Simulation summary

We ran PET-OMAD-S (machine-learned potential) on cubic La₃P₄Sn (space group Pm-3m) and found that its atomic volume is 26.0 Å^3/atom.
We ran PBEsol on MgZnS2 (space group Pmc21) and found that its atomic volume is 20.9 Å^3/atom.
When monoclinic Cl₄Pb (space group C2/c) is calculated with MACE-MPA-0+D3(BJ) (machine-learned potential), the atomic volume is 30.3 Å^3/atom. Experimentally, it has a volume of 30.40 Å³/atom (150 K, diffraction).
We ran PET-OMat-S+D3(BJ) (machine-learned potential) on arsenopyrite-type RuSbTe (space group P21/c) and found that its atomic volume is 21.9 Å^3/atom.
When Cd3Hg2Zn3S8 (space group P3m1) (-2% biaxial strain in the (0001) plane) is calculated with PBEsol, the atomic volume is 22.2 Å^3/atom.
We ran r²SCAN on tetragonal SnTa₂ (space group I4/mmm) and found that its atomic volume is 19.0 Å^3/atom.
We ran PET-OMat-S (machine-learned potential) on Ta3W6NbCo2 (space group Immm) and found that its atomic volume is 16.0 Å^3/atom.
We ran r2SCAN+rVV10 on tetragonal Al₂GeS (space group I-42d) and found that its atomic volume is 21.7 Å^3/atom.
We ran TM on hexagonal Ag₂AsPSr₂ (space group P-6m2) (external pressure of 1 GPa) and found that its atomic volume is 23.0 Å^3/atom.
We ran LDA on orthorhombic As₂MoTa (space group Imm2) and found that its atomic volume is 16.2 Å^3/atom.
We ran PET-OMAD-S (machine-learned potential) on orthorhombic BaGa₂Se₂Te₂ (space group Cccm) and found that its atomic volume is 31.5 Å^3/atom.
When orthorhombic HfNTi (space group Cmmm) is calculated with MS0, the atomic volume is 13.7 Å^3/atom.
We ran r²SCAN on orthorhombic Bi₂Cd₃In₂Mg (space group Fmmm) and found that its atomic volume is 26.0 Å^3/atom.
When tetragonal HfPd₂Zr₃ (space group P4mm) (external pressure of 2 GPa) is calculated with HSE06, the atomic volume is 19.6 Å^3/atom.
We ran PBEsol on orthorhombic GeOSr₃ (space group Imma) and found that its atomic volume is 25.0 Å^3/atom. As measured, GeOSr3 (Pnma) has a volume of 25.73 Å³/atom (diffraction).
We ran OFR2 on Ca2PdSn (space group P4/mmm) and found that its atomic volume is 24.0 Å^3/atom.
When rhombohedral AsBaISr (space group R3m) (biaxially strained by +0.8% in the (11-20) plane) is calculated with MACE-MPA-0 (machine-learned potential), the atomic volume is 39.9 Å^3/atom.
When orthorhombic HgSeTeZn (space group I2₁2₁2₁) (external pressure of 8 GPa) is calculated with LDA, the atomic volume is 24.6 Å^3/atom.
We ran PET-OMat-S (machine-learned potential) on LaNiCuZn (space group R3m) and found that its atomic volume is 18.9 Å^3/atom.
When HfTiVN3 (space group P3m1) (-0.8% biaxial strain in the (0001) plane) is calculated with PET-OMat-S (machine-learned potential), the atomic volume is 10.0 Å^3/atom.
We ran AM05 on tetragonal GePd₄Si (space group P4/mmm) and found that its atomic volume is 15.6 Å^3/atom.
When rhombohedral Br (space group R-3m) is calculated with LDA, the atomic volume is 30.1 Å^3/atom. In experiments on Br (Cmce), the volume is 32.99 Å³/atom (170 K, diffraction).
We ran MACE-MPA-0 (machine-learned potential) on tetragonal CsH₄PdRb (space group P-4n2) and found that its atomic volume is 23.2 Å^3/atom.
We ran PBEsol on V4CuZn (space group P4/mmm) and found that its atomic volume is 12.7 Å^3/atom.
We ran optB88-vdW on HfPtSe2Te2 (space group Pm) and found that its atomic volume is 27.0 Å^3/atom.
We ran PET-OMat-S (machine-learned potential) on TiGeO4 (space group Cmmm) (at 15 GPa) and found that its atomic volume is 9.6 Å^3/atom.
When monoclinic BiGa₂S₄Sb (space group P2) is calculated with LDA, the atomic volume is 21.4 Å^3/atom.
We ran HISS on cubic F₆LiMoNa₂ (space group Fm-3m) and found that its atomic volume is 12.7 Å^3/atom.
When tetragonal Ag₃BaIn (space group I4mm) is calculated with rev-vdW-DF2, the atomic volume is 26.0 Å^3/atom.
When hexagonal InKO₂ (space group P6₃/mmc) (biaxially strained by +2% in the (11-20) plane) is calculated with PBEsol, the atomic volume is 14.8 Å^3/atom.
When monoclinic C₃GeSi₃Sn (space group Cm) is calculated with PBEsol, the atomic volume is 13.8 Å^3/atom.
When monoclinic H₃Nb₂Se₆Ta (space group Cm) is calculated with r2SCAN+D3(BJ), the atomic volume is 16.8 Å^3/atom.